Within GGA-PBEsol, La2Si2Te [R-3m] is found to have a near-Fermi-level density of states (DOS, window half-width ≈ 0.2 eV) of 0.404 states/eV per atom, a VRH shear modulus G of 31.20 GPa, an E_Hill of 81.77 GPa, an elastic tensor component C11 of 101.5 GPa, an elastic tensor component C12 of 57.71 GPa and an elastic tensor component C13 of 50.10 GPa. Ga2Al2BP5 [R3m] was studied in mBJ, where its m_h* (harmonic average over directions) equals 0.359 m0. Within HSE, MgTiAg4 [Cmmm] is found to have a lowest q = 0 optical phonon frequency ν_opt (minus sign if imaginary) of 30.16 cm^-1. Within GW (G₀W₀@r2SCAN), MgSnF6 [R-3] is found to have a calculated energy band gap of 10.09 eV. Ag2PtF6 [R-3] was studied in GGA-PBEsol, where its calculated energy band gap equals 2.15 eV. TiPt2Se4Te2 [P-3m1] (+1% uniaxial strain along [11-20]) was studied in rVV10, where its magnetic moment equals 0.03 μ_B/atom. Within SG4, TaMoW2 [P2/m] is found to have a formation energy per atom of -0.08 eV per atom. Within r²SCAN, Na2CuAg3Cl6 [C2] (-1.2% biaxial strain in the (100) plane) is found to have a calculated minimum direct band gap of 1.275 eV. Within GGA-PBEsol, K4InIBr4 [I4/m] is found to have a VRH shear modulus G of 7.32 GPa, an E_Hill of 19.00 GPa, an elastic tensor component C11 of 32.40 GPa, an elastic tensor component C12 of 9.35 GPa, an elastic tensor component C13 of 4.93 GPa and an elastic tensor component C33 of 38.01 GPa. ZnSe [Pmmn] was studied in r²SCAN, where its lowest q = 0 optical phonon frequency ν_opt (minus sign if imaginary) equals 39.71 cm^-1, its directionally averaged lattice thermal conductivity κ_L at 300 K equals 4.174 W m⁻¹ K⁻¹ and its isotropic average of the lattice thermal conductivity tensor at 300 K in the absence of isotopic disorder equals 4.252 W m⁻¹ K⁻¹. Experiment gives ZnSe (F-43m) a thermal conductivity of 19 W/(m K) (300 K). Within r²SCAN, NbWAl [I4mm] is found to have a ρ of 10.19 g/cc, a ⟨d_NN⟩ of 2.761 Å, a length of lattice vector a of 3.365 Å, a cell parameter along the c axis of 8.740 Å and a Nb-site bond length averaged over the 14 nearest neighbours of 2.973 Å. Within r²SCAN, Ti3GaN2 [P63/mmc] is found to have a length of lattice vector a of 2.998 Å, a cell parameter along the c axis of 18.12 Å, a ρ of 5.684 g/cc and a ⟨d_NN⟩ of 2.193 Å. Mg2STe [P3m1] (+2.25% biaxial strain in the (0001) plane, other dimensions held) was studied in HSE, where its lowest q = 0 optical phonon frequency ν_opt (minus sign if imaginary) equals 69.85 cm^-1. CaPdAlSi2 [I-4m2] (+1.2% biaxial strain in the (100) plane) was studied in r²SCAN (remark: without LO-TO splitting), where its highest-frequency Γ mode without LO–TO splitting equals 421 cm^-1. Within LDA, Co3GaAl2 [P4/mmm] is found to have a volume of 11.0 A^3/atom. Ti2VNi [P4/mmm] was studied in mBEEF, where its volume equals 14.0 A^3/atom. Within GGA-PBEsol, Ga3NAs2 [P3m1] (+2.4% biaxial strain in the (10-10) plane) is found to have a near-Fermi-level density of states (DOS, window half-width ≈ 0.2 eV) of 0.107 states/eV per atom, an E(ε) − E(0) of 10.04 meV per atom and an average in-plane stress (tensile positive) of 3.555 GPa. Ir2CuAl [Fm-3m] was studied in HSE, where its lowest q = 0 optical phonon frequency ν_opt (minus sign if imaginary) equals 138.4 cm^-1. Ir2Si3 [P63/mmc] was studied in GGA-PBEsol, where its near-Fermi-level density of states (DOS, window half-width ≈ 0.2 eV) equals 0.304 states/eV per atom, its VRH shear modulus G equals 61.34 GPa, its E_Hill equals 167.7 GPa, its elastic tensor component C11 equals 258.3 GPa, its elastic tensor component C12 equals 211.2 GPa and its elastic tensor component C13 equals 126.6 GPa. Within MS0, In3Al2P2As3 [Imm2] is found to have a volume of 25.2 A^3/atom. Within r²SCAN, Ir4Pd [I4/m] is found to have a volume of 14.3 A^3/atom. Within GGA-PBEsol, hexagonal Ga2S3 [P61] (+2% biaxial strain in the (0001) plane, other dimensions held) is found to have a static relative permittivity of 10.3. As measured, unstrained Ga2S3 (γ, F-43m) has a static permittivity of 7.5 (298 K, infrared reflectivity). Within HSE, Ru5Ni [P-6m2] (+1.2% uniaxial strain along [1-100]) is found to have a near-Fermi-level density of states (DOS, window half-width ≈ 0.2 eV) of 0.675 states/eV per atom, an E(ε) − E(0) of 2.681 meV per atom and a σ (uniaxial, tension positive) of 5.640 GPa. GaB2NP2 [P3m1] was studied in GGA-PBEsol, where its elastic tensor component C13 equals 55.18 GPa, its elastic tensor component C33 equals 405.3 GPa, its elastic tensor component C44 equals 108.2 GPa, its Poisson's ratio (Voigt–Reuss–Hill average) equals 0.186, its empirically predicted hardness H_V equals 20.00 GPa and its longitudinal wave velocity of the polycrystalline aggregate equals 9.312 km/s.